Calculated properties

When YRu2Hg3 in P6/mmm, no. 191 is calculated with DFT-r2SCAN, the formation energy is 0.22 eV/atom.
When Ca2LiGa3Al4 in P-4m2, no. 115 is calculated with DFT-PBEsol, the V/N is 19.6 Å3/atom.
We ran PET-OMat-S (machine-learned potential) on NdMgPO in R-3m, no. 166 (+0.8% biaxial strain in the (11-20) plane) and found that its strain energy is 1.085 meV/atom and its average in-plane normal stress (+ tensile, − compressive) is 1.115 GPa.
When CrN in P6_3/mmc, no. 194 (-2% uniaxial strain along [1-100]) is calculated with DFT-r2SCAN, the DOS within ~0.2 eV of EF is 0.661 states/eV per atom, the strain energy is 6.149 meV/atom and the uniaxial stress (+ tensile, − compressive) is -11.94 GPa.
When Cd2In3MnS8 in R-3m, no. 166 is calculated with SevenNet-l3i5 (machine-learned potential), the B0 is 62 GPa.
We ran rVV10 on C8H14O6Te2 in P-1, no. 2 and found that its minimum optical phonon frequency ω_min at the Γ point (imaginary modes negative) is 49.53 1/cm.
When HfPdNiAl in P-6m2, no. 187 is calculated with DFT-r2SCAN, the reflectance R at λ = 589 nm is 38.22 %, the index of refraction n for 589 nm light is 3.036, the imaginary part of the refractive index at 589 nm is 1.835, the index of refraction n for 193 nm light is 1.521 and the imaginary part of the refractive index at 193 nm is 2.008.
When C4H4Cl2HgN2O in P2_1/c, no. 14 is calculated with r²SCAN+rVV10 (remark: doubtful: the result may have an error that comes from the set-up or the analysis), the conduction-band effective mass is 2.69 m_0.
We ran DFT-PBEsol on Mn2Ge in P6_3/mmc, no. 194 (no spin) and found that its V/N is 11.5 Å3/atom.
When MoAu4 in C2/m, no. 12 (-1% biaxial strain in the (010) plane) is calculated with DFT-PBEsol, the net spin moment is 0.00 μB/atom.
When Pd2Te3 in R-3m, no. 166 is calculated with SG4, the DOS within ~0.2 eV of EF is 0.402 states/eV per atom.
We ran DFT (LDA) on AgHg2InSe4 in Ama2 (remark: doubtful: it includes the strain energy of another functional's geometry) and found that its relative energy vs. I-42m ordering is 6.480 meV/atom.
When CoRu2Cu in P4/mmm, no. 123 is calculated with DFT (LDA), the DOS within ~0.2 eV of EF is 1.255 states/eV per atom, the average Fermi velocity is 3.208 10⁵ m/s, the degree of spin polarisation around EF is -9.49 % and the largest local magnetic moment (spin contribution) is 0.539 μB.
When chalcopyrite AgGaTe2 (+0.5% biaxial strain in the (001) plane) is calculated with DFT-HSE06, the calculated energy band gap is 1.18 eV. Measurements on unstrained AgGaTe2 (chalcopyrite, I-42d) find a band gap of 1.32 eV (direct).
When CaNi3Si2 in P6/mmm is calculated with OFR2, the DOS within ~0.2 eV of EF is 0.622 states/eV per atom.
When velikite (Cu2HgSnS4) is calculated with DFT-PBEsol, the V/N is 20.9 Å3/atom.
When H-phase Ti2AlN is calculated with HSEsol, the DOS within ~0.2 eV of EF is 0.352 states/eV per atom.
We ran SCAN0 on Ba2Ca2As2O in I4/mmm and found that its calculated minimum direct energy gap is 1.996 eV.
When montroydite (HgO) in Pnma, no. 62 (-2.4% uniaxial strain along [010], other dimensions held) is calculated with DD-r²SCANH, the calculated minimum direct energy gap is 2.726 eV and the median optical transition energy is 6.932 eV.
When MgCd2Zn2O5 in I-4m2, no. 119 is calculated with DFT-PBEsol, the elastic stiffness c13 is 114.4 GPa, the elastic stiffness c33 is 147.0 GPa, the elastic stiffness c44 is 42.68 GPa, the median optical transition energy is 4.003 eV, the Hill-averaged Poisson ratio is 0.392 and the isotropic aggregate VP is 5.331 km/s.
When TiCo2Al5 in P2/m, no. 10 is calculated with DFT-PBEsol, the formation energy is -0.21 eV/atom.
We ran DFT-PBEsol on TiNbW2Ru4Co8 in I4mm and found that its V/N is 12.2 Å3/atom.
When LaAlGe in P-6m2, no. 187 is calculated with DFT-PBEsol, the V/N is 22.8 Å3/atom. Measurements on LaAlGe (I41md) find a volume of 23.23 Å³/atom (diffraction).
We ran MGGAC on B1 CdO (-1.6% biaxial strain in the (001) plane) and found that its calculated energy band gap is 0.24 eV. In the lab, CdO (Fm-3m) shows an optical gap of 2.29 eV (polycrystal, direct, Burstein-shifted, electron concentration 0.9 to 1.6e20 cm-3, photocurrent quantum yield spectra).
When LaY3Ag2 in P4/mmm, no. 123 is calculated with PBEsol+SOC, the formation energy is -0.21 eV/atom.
When Fe7Ga in I4/mmm, no. 139 is calculated with PET-OMat-S (machine-learned potential) (remark: without LO-TO splitting), the highest optical phonon frequency at Γ is 286 1/cm.
We ran DFT-PBEsol on Mg3Lu4Al in P4/mmm, no. 123 (-1.2% biaxial strain in the (001) plane) and found that its V/N is 23.7 Å3/atom.
When KNbS3 in Pm-3m, no. 221 is calculated with DFT-HSE06, the V/N is 22.6 Å3/atom.
When ScInS2 in P-3m1, no. 164 is calculated with DFT-r2SCAN, the elastic stiffness c33 is 109.8 GPa, the elastic stiffness c44 is 12.31 GPa, the Hill-averaged Poisson ratio is 0.313, the isotropic aggregate VP is 4.504 km/s, the transverse sound velocity vt of the polycrystalline aggregate is 2.350 km/s and the Debye temperature from elastic constants is 274.9 K.
We ran BEEF-vdW on SiO2 in P2_12_12_1, no. 19 (+1% biaxial strain in the (010) plane) and found that its conduction-band effective mass is 0.55 m_0. As measured, SiO2 (amorphous) has an electron mass of 0.5 m_e (film, tunnelling effective mass, thermally grown thin oxide, Fowler-Nordheim tunnelling).
We ran vdW-DF-cx on anatase TiO2 in I41/amd (+1.5% shear strain between [001] and [110]) and found that its conduction-band effective mass is 0.55 m_0. Experimentally, unstrained TiO2 (anatase, I41/amd) has an electron mass of 1 m_e (smallest effective mass, slightly oxygen-deficient).
When Cu5In2Sn in I4/mmm, no. 139 is calculated with PET-OMat-S (machine-learned potential), the elastic stiffness c11 is 85.49 GPa, the elastic stiffness c12 is 91.07 GPa, the elastic stiffness c13 is 83.87 GPa, the elastic stiffness c33 is 120.6 GPa and the elastic stiffness c44 is 41.47 GPa.